[PBE+D3] LiCaAlF6 (space group P-31c): cell volume per atom = 12 Å³ per atom; vs expt.: volume 11.63 Å³/atom (diffraction)
[B3LYP] LiYbW2O8 (space group P2/c): cell volume per atom = 12 Å³ per atom; vs expt.: volume 11.82 Å³/atom (diffraction)